Within r²SCAN, TiYLaO5 (P4/mmm) is found to have a net moment of 0.00 μB/atom.

Ga5C (P-1) was studied in r²SCAN, where its energy of formation equals 0.06 eV/atom.

Pt8CrW3 (Fmmm) was studied in r²SCAN, where its volume equals 15.1 Å³/atom.

Ta2NiO6 (Pnnm) was studied in r²SCAN+U (remark: the magnetic order is undecided), where its largest atomic moment equals 1.71 μB, its magnetisation equals 0.00 T and its lead of parallel spins over the best other order equals -0.2 meV per magnetic atom. As measured, Ta2NiO6 (P42/mnm) has an ordered moment of 1.6 μB (for Ni, 1.5 K, neutron powder diffraction).

V3O5F (Pmn21) was studied in HSE06 fit to orders, Monte Carlo, where its Curie temperature by the fit to orders in HSE06 equals 119 K.

CoNi2Be3 (P-3m1) was studied in r²SCAN, where its volume equals 8.6 Å³/atom.

Within r²SCAN, a (20-21) slab of Co9NbTa2 (P-3m1) is found to have a surface energy of 2.55 J/m2.

Within r²SCAN+rVV10, AuCrGeTe5 (Pm) is found to have a largest atomic moment of 3.19 μB, a magnetisation of 0.00 T, a size of the spin polarisation at Fermi level of 17 % and a lead of parallel spins over the best other order of -31.7 meV per magnetic atom.

Within r²SCAN, Rh2Si3Bi (Pm) is found to have an energy of formation of -0.49 eV/atom.

VHfAg2O5 (R-3) was studied in r²SCAN+U, where its volume equals 16.5 Å³/atom.

Ag2SbXeF11 (C2/c) was studied in r²SCAN+rVV10, where its energy of formation equals -1.68 eV/atom.

A (101) slab of Co3Mo2ScGe3 (Imm2) (ISPIN = 1) was studied in r²SCAN+rVV10 (remark: may be polar), where its surface energy equals 2.46 J/m2.